Computed values

Compound & Space group & System & Method & Result & measured \\
\hline
zinc blende ZnS & F-43m, no. 216 & at 7.5 GPa & DFT (PBEsol) & Poisson's ratio (Voigt–Reuss–Hill average) 0.365; longitudinal acoustic velocity (polycrystalline average) 5.817 km s⁻¹; transverse sound velocity vt of the polycrystalline aggregate 2.678 km s⁻¹; Debye temperature ΘD from the average sound velocity 344.2 K & ZnS (F-43m) at ambient pressure: longitudinal speed of sound = 5.398 km/s (295 K, Voigt-Reuss-Hill average of measured elastic constants); ZnS (sphalerite, F-43m) at ambient pressure: Poisson's ratio = 0.29 (CVD material), transverse speed of sound = 2.56 km/s; ZnS (zincblende, F-43m) at ambient pressure: Debye temperature = 315 K \\
VWN2 & Imm2 & - & DFT (PBEsol) & Poisson's ratio (Voigt–Reuss–Hill average) 0.233; longitudinal acoustic velocity (polycrystalline average) 7.806 km s⁻¹; transverse sound velocity vt of the polycrystalline aggregate 4.606 km s⁻¹; Debye temperature ΘD from the average sound velocity 724.3 K & - \\
rock-salt BaO & Fm-3m & - & DFT-LDA & Poisson's ratio (Voigt–Reuss–Hill average) 0.296; longitudinal acoustic velocity (polycrystalline average) 4.736 km s⁻¹; transverse sound velocity vt of the polycrystalline aggregate 2.549 km s⁻¹; Debye temperature ΘD from the average sound velocity 310.4 K & Poisson's ratio = 0.282 (rock salt, 280 K, adiabatic, Hill average of single-crystal constants, ultrasonic pulse), longitudinal speed of sound = 4.528 km/s (rock salt, 296 K, adiabatic, Hill average of single-crystal constants, ultrasonic pulse), transverse speed of sound = 2.436 km/s (rock salt, single crystal, 298 K, Hill average from single-crystal constants, ultrasonic pulse), Debye temperature = 320 K \\
rock salt CsH & Fm-3m, no. 225 & - & PET-OMAD-S (machine-learned potential) & Poisson's ratio (Voigt–Reuss–Hill average) 0.213; longitudinal acoustic velocity (polycrystalline average) 2.234 km s⁻¹; transverse sound velocity vt of the polycrystalline aggregate 1.349 km s⁻¹; Debye temperature ΘD from the average sound velocity 142.0 K & - \\
cubic cesium bromide CsBr & Pm-3m, no. 221 & on the lattice of CsCl & DFT-LDA & Poisson's ratio (Voigt–Reuss–Hill average) 0.290; longitudinal acoustic velocity (polycrystalline average) 3.391 km s⁻¹; transverse sound velocity vt of the polycrystalline aggregate 1.844 km s⁻¹; Debye temperature ΘD from the average sound velocity 194.2 K & unstrained CsBr (CsCl structure, Pm-3m): Poisson's ratio = 0.266 (polycrystal, 298 K, Voigt-Reuss-Hill average of single-crystal constants, from single-crystal elastic constants), Debye temperature = 149 K (298 K, from elastic constants, from room-temperature elastic constants); unstrained CsBr (CsCl type, Pm-3m): longitudinal speed of sound = 2.478 km/s (single crystal, 298 K, Hill average of single-crystal constants, ultrasonic pulse), transverse speed of sound = 1.408 km/s (single crystal, 298 K, Hill average of single-crystal constants, ultrasonic pulse) \\
Ag & Fm-3m & - & DFT (PBE) & Poisson's ratio (Voigt–Reuss–Hill average) 0.361; longitudinal acoustic velocity (polycrystalline average) 3.573 km s⁻¹; transverse sound velocity vt of the polycrystalline aggregate 1.665 km s⁻¹; Debye temperature ΘD from the average sound velocity 213.7 K & Poisson's ratio = 0.367 (fcc), longitudinal speed of sound = 3640 m/s (fcc, 293 K), transverse speed of sound = 1590 m/s, or 1.59 km/s (from measured elastic properties), Debye temperature = 215 K (fcc) \\
rock salt KF & - & - & DFT (PBEsol) & Poisson's ratio (Voigt–Reuss–Hill average) 0.273; longitudinal acoustic velocity (polycrystalline average) 4.755 km s⁻¹; transverse sound velocity vt of the polycrystalline aggregate 2.658 km s⁻¹; Debye temperature ΘD from the average sound velocity 332.9 K & Poisson's ratio = 0.283 (rock salt, 300 K, Hill average of single-crystal constants, ultrasonic pulse), longitudinal speed of sound = 4.63 km/s (rock salt, polycrystal), transverse speed of sound = 2.59 km/s (at 298 K), Debye temperature = 336 K (calorimetric, low-temperature limit) \\
β′-MgAg & - & - & PET-OMAD-S (machine-learned potential) & Poisson's ratio (Voigt–Reuss–Hill average) 0.322 & - \\